Calculated properties

HSE gives strontium substituting for bismuth in Bi2Ge3O9 [P63/m, No. 176] (1 in 4) a computed maximum gap around the Fermi energy of 3.501 eV, a computed HOMO-LUMO energy gap ΔE_HL of 0.983 eV, a net magnetic moment of the simulation cell (spin only) of 1 μ_B and a largest local magnetic moment (spin contribution) of 0.181 μ_B. evGW@r²SCAN predicts that neutral antisite barium on the cadmium sublattice in Ba2CdH6 [I4/mmm, No. 139] (36-atom cell) has a computed maximum gap around the Fermi energy of 2.737 eV and a computed HOMO-LUMO energy gap ΔE_HL of 2.737 eV. HSE predicts that indium substituting for zinc (site 1 of 2) in black P2Zn (1 in 8) has a computed maximum gap around the Fermi energy of 1.254 eV and a computed HOMO-LUMO energy gap ΔE_HL of 0.000 eV. When undoped P2Zn (beta, monoclinic, P21/c) is measured, the band gap is 1.6 eV (exciton optical spectroscopy). AM05 predicts that germanium substituting for bismuth (site 1 of 2) in Bi2O5Sr2 [Pnma, No. 62] (1 in 8) (remark: doubtful) has a computed maximum gap around the Fermi energy of 0.577 eV. r²SCAN-L gives scandium substituting for titanium (site 2 of 2) in BaO3Ti [C2221, No. 20] (1 in 6) a computed maximum gap around the Fermi energy of 1.874 eV and a computed HOMO-LUMO energy gap ΔE_HL of 0.058 eV. Experiment gives undoped BaO3Ti (P4mm) a band gap of 3.2 eV. HSE predicts that neutral antisite antimony on the arsenic sublattice (site 4 of 5) in Al4As5In3Sb2 [Cm, No. 8] (42-atom cell) has a computed maximum gap around the Fermi energy of 0.946 eV and a computed HOMO-LUMO energy gap ΔE_HL of 0.946 eV. HSE predicts that AlCu2GaS2Se2 [C2, No. 5] has a computed maximum gap around the Fermi energy of 2.195 eV and a computed HOMO-LUMO energy gap ΔE_HL of 2.195 eV. r²SCAN predicts that Zn substituting for Si in orthorhombic MgSiN2 [Pna21] (1 in 8) has a computed maximum gap around the Fermi energy of 3.861 eV and a computed HOMO-LUMO energy gap ΔE_HL of 0.246 eV. In the lab, undoped MgSiN2 (Pna21) shows a band gap of 5.6 eV (X-ray emission and absorption). HSE predicts that arsenic substituting for phosphorus (site 2 of 4) in Al5InP4Sb2 [P1, No. 1] (1 in 12) has a computed maximum gap around the Fermi energy of 1.244 eV and a computed HOMO-LUMO energy gap ΔE_HL of 1.244 eV. HSE predicts that a neutral vacancy on the arsenic sublattice (site 5 of 5) in AlAs5In6Sb2 [P1, No. 1] (28-atom cell) has a computed maximum gap around the Fermi energy of 0.266 eV and a computed HOMO-LUMO energy gap ΔE_HL of 0.000 eV. evGW0@PBEsol predicts that KHBrI [Pm] has a computed maximum gap around the Fermi energy of 6.311 eV and a computed HOMO-LUMO energy gap ΔE_HL of 6.311 eV. r²SCAN predicts that a neutral As vacancy (site 3 of 8) in GaAl3As4 [Cm] (32-atom cell) has a computed maximum gap around the Fermi energy of 0.398 eV and a computed HOMO-LUMO energy gap ΔE_HL of 0.000 eV. Experiment gives undoped Ga0.25Al0.75As (alloy, F-43m) a band gap of 2.0 eV (300 K, indirect, Schottky barrier photoresponse). evGW0@PBEsol predicts that rubidium substituting for cesium (next to 1 Cl and 5 I) in ClCs4I3 [Cmmm, No. 65] (1 in 16) has a computed maximum gap around the Fermi energy of 6.063 eV and a computed HOMO-LUMO energy gap ΔE_HL of 6.063 eV. DD-RSH-CAM gives chalcopyrite-type CuN2P a computed maximum gap around the Fermi energy of 4.309 eV and a computed HOMO-LUMO energy gap ΔE_HL of 4.309 eV. GGA-PBEsol gives a neutral Zn-on-Sn antisite (site 2 of 2) in MgZnSn3O8 [Cm] (26-atom cell) a computed maximum gap around the Fermi energy of 1.687 eV and a computed HOMO-LUMO energy gap ΔE_HL of 0.000 eV. HSE gives Al2In3NP4 [Cm, No. 8] a computed maximum gap around the Fermi energy of 0.376 eV and a computed HOMO-LUMO energy gap ΔE_HL of 0.376 eV.